First-principles data

| Formula | Space group | System | Functional | Remark | Result | experiment |
|---|---|---|---|---|---|---|
| indium hafnium oxide (In2Hf2O7) | C2/m, #12 | - | MACE-MPA-0+D3(BJ) (machine-learned potential) | - | formation energy -2.70 eV/atom | - |
| tantalum tungsten molybdenum phosphide (TaWMoP3) | P3m1, #156 | - | DFT (PBE) | - | formation energy -0.67 eV/atom | - |
| PbZrO2Se | P4mm | +2% biaxial strain in the (100) plane, other dimensions held | DFT (PBE) | - | hole conductivity effective mass (directional harmonic mean) 0.671 m0; ΔE vs. the undeformed cell 9.038 meV per atom; half-trace of the in-plane stress tensor (compression negative) 3.545 GPa | - |
| TiMgGeO5 | Amm2, #38 | (010)-plane biaxial strain: +1.2% | r2SCAN+rVV10 | - | theoretical min. direct gap 3.439 eV | - |
| TiHfSe2Te2 | - | 2D sheet | DFT (PBE) | doubtful | E_vac − EF 4.95 eV | - |
| TaAlN2O | C2/m, #12 | (001)-plane biaxial strain: +0.8% | DFT (PBEsol) | - | electron effective mass 0.47 m0 | - |
| potassium silver thallium fluoride (K2AgTlF6) | Fm-3m, #225 | - | DFT (PBEsol) | - | calculated density 4.665 g/cm³; average nearest-neighbor distance 2.392 Å; length of lattice vector a 8.956 Å; average Tl-site bond length (6 nearest neighbors) 2.184 Å | - |
| berlinite (aluminum phosphate) | P3121, #152 | - | DFT (PBEsol) | - | electron effective mass 0.51 m0 | - |
| strontium copper nitride (SrCuN) | P63/mmc, #194 | - | MACE-MPA-0 (machine-learned potential) | - | C44 43.03 GPa; νH 0.284; speed of sound (longitudinal, polycrystalline) 4.734 km/s; aggregate shear-wave velocity VS 2.600 km/s; Debye characteristic temperature from elastic data 346.2 K | - |
| InS (indium monosulfide) | - | 2D sheet | PBEsol+D3(BJ) | - | E_vac − E_VBM 6.47 eV | - |
| hafnium zirconium oxide (Hf3ZrO8) | P-4m2, #115 | - | DFT (LDA) | - | volume per atom 10.6 Å³ per atom | - |
| SnGe2SiO8 | C2/m, #12 | (001)-plane biaxial strain: -1% | DFT (PBEsol) | - | electron effective mass 0.27 m0 | - |
| WC-type molybdenum mononitride | P-6m2, #187 | - | DFT (PBEsol) | - | length of lattice vector a 2.842 Å; c lattice constant 2.823 Å; calculated density 9.244 g/cm³; average nearest-neighbor distance 2.165 Å | a = 2.87, c = 2.81 Å (Bh); MoN (hexagonal): density 9.18 g/cm³ (theoretical density) |
| CuAu-type copper indium diselenide | - | under uniaxial strain of +1% in the [001] direction | optB88-vdW | - | volume per atom 26.2 Å³ per atom | unstrained CuInSe2 (I-42d): volume 24.29 Å³/atom (diffraction) |
| cadmium mercury sulfide (Cd2HgS3) | I-4m2, #119 | +2% (001) biaxial strain, out-of-plane dimension fixed | DFT (PBEsol) | - | ΔE vs. the undeformed cell 7.098 meV per atom; half-trace of the in-plane stress tensor (compression negative) 2.380 GPa | - |
| FePtNi2 intermetallic | Fm-3m, #225 | - | EAM (force field) | - | bulk modulus B 206 GPa | - |
| VCoAg intermetallic | Imm2, #44 | (001)-plane biaxial strain: -1.5% | LAK | doubtful | DOS near EF (about ±0.2 eV) 1.050 states/eV per atom; ⟨vF⟩ 1.770 10⁵ m/s | - |
| Al2B4N5P | Cm | at 0.5 GPa | r2SCAN+rVV10 | - | DOS near EF (about ±0.4 eV) 0.082 states/eV per atom | - |
| nickel gold germanide (NiAuGe2) | Pmn21, #31 | - | RPBE | doubtful: it includes the strain energy of another functional's geometry | formation energy 0.00 eV/atom | - |
| RuIr intermetallic | R-3m, #166 | - | optB88-vdW | - | DOS near EF (about ±0.2 eV) 0.970 states/eV per atom; ⟨vF⟩ 6.847 10⁵ m/s | - |
| ScGe2TaO6 | Pmm2, #25 | - | DFT (LDA) | doubtful: it includes the strain energy of another functional's geometry | formation energy -2.49 eV/atom | - |
| Si8C5Ge3 | Pm, #6 | under 20 GPa pressure | GFN1-xTB (tight binding) | - | volume per atom 12.9 Å³ per atom | - |
| indium gallium aluminum nitride (InGaAlN3) | Cm, #8 | - | revPBE | - | theoretical min. direct gap 1.301 eV | - |
| Cu3Bi intermetallic | Fm-3m, #225 | - | DFT (PBE) | - | volume per atom 16.8 Å³ per atom | - |